Calculated properties

According to PBE, ordered MgS0.25Te0.75 in P-4m2, #115 (-0.75% biaxial strain in the (001) plane) has a frequency of the lowest Γ-point optical mode (negative values denote imaginary frequencies) of 44.95 cm-1.

According to PET-OMat-S (machine-learned potential), In2Ga3Al3N8 in Pm, #6 (Pm order with 60% unlike pairs) has a cell volume per atom of 12.3 Å³/atom.

At the LDA level, InTe in C2/m, #12 shows a cell volume per atom of 30.1 Å³/atom. Measurements on InTe (Fm-3m) find a volume of 29.22 Å³/atom (diffraction).

At the LDA level, ordered TiS0.4Se1.6 in P-3m1, #164 (on the lattice of Hf5S2Se8) (remark: doubtful) shows an electronic DOS in a window of about ±0.4 eV centered on the Fermi energy of 0.365 states/eV per atom.

At the LDA level, CdCl2-type NiCl2 in R-3m (-1% biaxial strain in the (0001) plane) (remark: doubtful) shows an effective mass of electrons of 1.04 m_0.

According to PET-OMAD-S (machine-learned potential), Pb3S2Se in P-3m1 has a cell volume per atom of 26.6 Å³/atom.

At the PBE level, CaCd2As2 in P-3m1, #164 (-1% biaxial strain in the (0001) plane) shows a total energy per atom referenced to zero strain of 2.075 meV atom⁻¹ and an average in-plane stress (σ_xx + σ_yy)/2 (tensile > 0) of -1.192 GPa.

According to r²SCAN, Au3Cu3Sn5Sb in P3m1, #156 has an electronic DOS in a window of about ±0.4 eV centered on the Fermi energy of 0.347 states/eV per atom.

According to rev-vdW-DF2, Ge2BiSbSe5 in R3m, #160 (remark: doubtful: the gap is so narrow that the bands may be crossed or inverted) has a theoretical smallest direct gap of 0.262 eV.

At the PBE level, ordered GeS0.5Se0.5 in Pmmn, #59 shows a frequency of the lowest Γ-point optical mode (negative values denote imaginary frequencies) of -112.0 cm-1.

According to mBJ, Cd4SSeTe2 in P3m1, #156 has an effective mass of electrons of 0.19 m_0.

At the B3LYP level, Zr3Ge3N8 in C2, #5 (-0.5% biaxial strain in the (100) plane) shows a theoretical band gap of 3.15 eV.

According to PBE, Fe3Ni2 in C2/m has a theoretical band gap of 0.00 eV.

According to r²SCAN, rock-salt PbTe has a theoretical band gap of 1.04 eV. Measurements on it find a band gap of 0.19 eV (rock salt, 4 K, earlier experiment).

According to PBEsol, TaNb2N3 in P-6m2, #187 (-1.5% biaxial strain in the (0001) plane) has a cell volume per atom of 10.4 Å³/atom.

According to PET-OMat-S (machine-learned potential), GaN in Fm-3m (on the lattice of AlN) has a compression modulus of 358 GPa. In experiments on GaN (NaCl type, Fm-3m), the bulk modulus is 208 GPa (bulk material, high-pressure phase, high-pressure X-ray diffraction).

According to r²SCAN, Hf8N5 in P-4m2, #115 has a cell volume per atom of 14.1 Å³/atom.

At the PET-OMat-S (machine-learned potential) level, Ti3Al3C5 in P6_3/mmc, #194 (-1% biaxial strain in the (0001) plane) shows a cell volume per atom of 10.6 Å³/atom.

According to PBEsol, Fe3Se4 in C2/m, #12 has a cell volume per atom of 15.3 Å³/atom. Experiment gives Fe3Se4 (C2/m) a volume of 17.70 Å³/atom (diffraction).

At the PBEsol level, Cu2In2S3Se in C2, #5 shows an In-site bond length averaged over the 4 nearest neighbours of 2.517 Å.

According to PBE, Co3Ag in P-6m2, #187 (on the lattice of Co3Pd) has an electronic DOS in a window of about ±0.2 eV centered on the Fermi energy of 0.887 states/eV per atom, a ⟨v_F⟩ of 3.015 10⁵ m/s, a DOS spin polarization near E_F of -62.86 % and a maximum local spin moment of 1.652 μB.

According to HSE06@PBE, anatase-type SnO2 in I41/amd has a theoretical band gap of 3.32 eV. Experimentally, SnO2 (phase not stated) has a band gap of 3.6 eV (macroscopic bulk).

According to PBE, AlN in P-6m2 has an E − E_ZB of 793.6 meV atom⁻¹.

According to PBE, PdNi3Ge2Si2 in Pm (-1% biaxial strain in the (001) plane) has a cell volume per atom of 13.6 Å³/atom.